When B2 RuHf is calculated with revPBE, the bulk modulus K is 195 GPa.

When Ni$_4$SiGe$_3$ [Pm, No. 6] (uniaxial strain ε = +1% along [010]) is calculated with GGA-PBEsol, the V/N is 12.8 Å³ per atom.

We ran r²SCAN on LiMnF3 [P213] (remark: not the ground state) and found that its magnetic moment is 1.00 μ_B/atom.

We ran SevenNet-l3i5 (machine-learned potential) on Zr$_3$Hf$_2$O$_{10}$ [C2/m, No. 12] and found that its lowest zone-center optical phonon frequency (negative if imaginary) is 71.27 cm⁻¹.

We ran PBE0@PBE on Ta$_2$LiKO$_6$ [Pmm2, No. 25] and found that its calculated direct gap E$_g$,dir is 4.812 eV.

Measurements on Al2CoO4 (Fd-3m) find a density of 4.37 g/cm³ (293 K) and a = 8.1 Å (H1_1 (spinel type), diffraction). When cobalt blue (Al$_2$CoO$_4$) is calculated with r²SCAN (remark: not the ground state), the ρ$_{calc}$ is 4.432 g cm⁻³, the mean NN distance is 1.920 Å, the lattice parameter along the a axis is 8.094 Å and the mean Al-site bond distance (CN = 6) is 1.914 Å.

We ran PET-OMAD-S+D3(BJ) (machine-learned potential) on Ga$_2$TeSe [P$\bar{3}$m1, No. 164] ((0001) plane strained biaxially by +1.2%) and found that its lowest zone-center optical phonon frequency (negative if imaginary) is 15.29 cm⁻¹.

As measured, unstrained H2PbFe2As2O10 (C2/m) has a volume of 11.50 Å³/atom (diffraction). When mawbyite (H$_2$PbFe$_2$As$_2$O$_{10}$) ((100) plane strained biaxially by -2%) is calculated with PET-OMat-S (machine-learned potential), the V/N is 11.8 Å³ per atom.

We ran PET-OMat-S (machine-learned potential) on Nb2WRuO8 [Cmm2] and found that its V/N is 11.9 Å³ per atom.

When SnPdRhTi [F$\bar{4}$3m, No. 216] (at p = 15 GPa) is calculated with GGA-PBEsol, the V/N is 14.8 Å³ per atom.

When Ge$_3$Si$_2$ [R$\bar{3}$m, No. 166] is calculated with GGA-PBEsol, the V/N is 21.6 Å³ per atom.

When a 2D slab of MoReS$_4$ is calculated with GGA-PBEsol, the mean NN distance is 2.377 Å, the thickness between the outermost atoms is 3.293 Å, the lattice parameter along the a axis is 3.082 Å, the lattice constant b is 5.456 Å and the mean Re-site bond distance (CN = 6) is 2.383 Å.

We ran GGA-PBEsol on Ge$_2$CO$_6$ [C222, No. 21] and found that its average electron effective mass is 0.47 mₑ.

We ran SevenNet-l3i5 (machine-learned potential) on PdRuCu$_6$N$_2$ [P4/mmm, No. 123] and found that its bulk modulus K is 192 GPa.

We ran rigid-ion Morse (force field) on BaCaTi2O6 [P4/mmm] (-0.8% biaxial strain in the (110) plane) and found that its V/N is 12.0 Å³ per atom.

When SnGe$_3$Si$_2$N$_8$ [Pm, No. 6] ((001) plane strained biaxially by +1%) is calculated with GGA-PBEsol, the calculated direct gap E$_g$,dir is 2.093 eV.